First-principles data

HSE06 gives Sc2InN3 (scandium indium nitride) (Immm) ((001)-plane biaxial strain: +1.2%) a calculated lowest direct band-gap energy E_dir of 2.962 eV.
LDA gives ordered Mg0.25Zn0.75Se (P3m1) ((0001) in-plane biaxial strain of +4.5%, no out-of-plane cell relaxation) a calculated lowest direct band-gap energy E_dir of 1.031 eV.
HSE03 gives ordered Hf0.5Ti0.5S2 (P-3m1) (ε_[0001] = -1.2%, uniaxial) (remark: doubtful: the step to a band edge, which was taken from another method's bands, may not hold here) a calculated lowest direct band-gap energy E_dir of 0.877 eV.
HSE06 gives Sc4In3N7 (scandium indium nitride) (C2/m) (ε_[010] = +2%, uniaxial) a calculated lowest direct band-gap energy E_dir of 2.838 eV.
GW (G0W0@PBE) predicts that TaO2F (tantalum dioxyfluoride) (P4/mmm) has a calculated lowest direct band-gap energy E_dir of 3.963 eV. Measurements on TaO2F (Pm-3m) find an optical gap of 4.1 eV (powder, diffuse reflectance).
HSE06@PBE gives paraelectric lithium niobate (R-3c) ((0001)-plane biaxial strain: -0.5%) a calculated lowest direct band-gap energy E_dir of 4.554 eV. In experiments on unstrained LiNbO3 (R3c), the smallest direct gap is 3.8 eV (single crystal, optical absorption).
PBE0 gives double perovskite InAgCs2F6 a calculated lowest direct band-gap energy E_dir of 4.796 eV.
r2SCAN+D3(BJ) gives LiZnN (F-43m) (+0.8% biaxial strain in the (110) plane) a calculated lowest direct band-gap energy E_dir of 1.006 eV. Measurements on unstrained LiZnN (F-43m) find a band gap of 1.98 eV (photoacoustic spectroscopy).
GGA-PBEsol gives a sheet of HfSe2 (+0.8% uniaxial strain in its plane, at right angles to a shortest lattice vector) a calculated lowest direct band-gap energy E_dir of 1.330 eV.
GW (G0W0@PBE) predicts that ordered BiTe0.5Se0.5 (P3m1) (ε_[1-100] = -1.5%, uniaxial) (remark: doubtful: the step to a band edge, which was taken from another method's bands, may not hold here) has a calculated lowest direct band-gap energy E_dir of 0.360 eV.
GGA-PBE predicts that 2H-copper aluminum oxide (P63/mmc) has a calculated lowest direct band-gap energy E_dir of 2.528 eV.
GGA-PBEsol gives Sc4In3YN8 (scandium indium yttrium nitride) (Pm) ((001) in-plane biaxial strain of +1.6%, no out-of-plane cell relaxation) a calculated lowest direct band-gap energy E_dir of 1.023 eV.
GFN1-xTB (tight binding) gives β-silicon nitride ((0001)-plane biaxial strain: -0.8%) a calculated lowest direct band-gap energy E_dir of 5.412 eV. In experiments on unstrained Si3N4 (c (cubic), Fd-3m), the band gap is 4.8 eV.
HSE06@PBE gives theta-alumina ((001)-plane biaxial strain: -1.5%) a calculated lowest direct band-gap energy E_dir of 7.029 eV. In experiments on unstrained Al2O3 (R-3c), the band gap is 8.8 eV.
PBE0@PBE gives ordered KTa0.5Nb0.5O3 (R3m) ((11-20)-plane biaxial strain: -1.5%) a calculated lowest direct band-gap energy E_dir of 4.540 eV.
HSE06@PBE gives 3R-MoSSe (R3m) a calculated lowest direct band-gap energy E_dir of 2.199 eV.
PBEsol0 gives TiAsCl (P3m1) ((0001)-plane biaxial strain: +0.5%) a calculated lowest direct band-gap energy E_dir of 2.315 eV.
HSE06 gives GeSi5N8 (I-4) a calculated lowest direct band-gap energy E_dir of 5.283 eV.
GGA-PBEsol predicts that HfSi5C6 (P3m1) has a calculated lowest direct band-gap energy E_dir of 1.088 eV.
HSE06 gives TiPBr (P3m1) ((0001)-plane biaxial strain: -1.5%) a calculated lowest direct band-gap energy E_dir of 1.956 eV.
GGA-PBE gives alpha-MoO3 (Pnma) a calculated lowest direct band-gap energy E_dir of 2.412 eV. As measured, MoO3 (orthorhombic alpha-MoO3, Pnma) has a smallest direct gap of 3.2 eV (nanostructure, diffuse reflectance spectroscopy).
GLLB-SC gives alpha-mercurous molybdate (ε_[001] = +2.4%, uniaxial) a calculated lowest direct band-gap energy E_dir of 2.776 eV.
r²SCAN predicts that ordered Cd2N3I0.5Cl0.5 (C2) has a calculated lowest direct band-gap energy E_dir of 0.320 eV.
WC predicts that TiO2 (P42/nmc) (on the lattice of HfO2) has a calculated lowest direct band-gap energy E_dir of 2.109 eV. When unstrained TiO2 (anatase, I41/amd) is measured, the smallest direct gap is 3.5 eV.
GFN1-xTB (tight binding) gives WMo3S7Te (P3m1) (+2% biaxial strain in the (0001) plane) a calculated lowest direct band-gap energy E_dir of 0.829 eV.
HSEsol predicts that Hf2ZrTiS8 (Pmm2) (at 4.5 GPa) has a calculated lowest direct band-gap energy E_dir of 1.224 eV.
LDA gives ZrSn2PtSe8 (zirconium tin platinum selenide) (C2/m) (applied [001]–[010] shear of +1.5%) (remark: doubtful: the gap is so narrow that the bands may be crossed or inverted) a calculated lowest direct band-gap energy E_dir of 0.127 eV.
HSE06@PBE gives Na2HCl (R-3m) ((10-10)-plane biaxial strain: +0.5%) a calculated lowest direct band-gap energy E_dir of 5.093 eV.
HSE06 gives CrPS4 (chromium thiophosphate) (C2/m) (non-spin-polarized) a calculated lowest direct band-gap energy E_dir of 0.246 eV. In experiments on CrPS4 (C2/m), the optical gap is 1.4 eV (optical absorption edge).
B3LYP gives Ca3AsSb (Pmm2) (-1% biaxial strain in the (001) plane) a calculated lowest direct band-gap energy E_dir of 1.768 eV.
PW91 gives ordered Hf0.25Zr0.5Ti0.25O2 (P-4m2) a calculated lowest direct band-gap energy E_dir of 2.367 eV.
HSE06 predicts that cesium silver bismuth bromide double perovskite ((001)-plane biaxial strain: -2.4%) has a calculated lowest direct band-gap energy E_dir of 3.203 eV. In the lab, Cs2AgBiBr6 (Fm-3m) shows a smallest direct gap of 2.5 eV (film, optical absorption).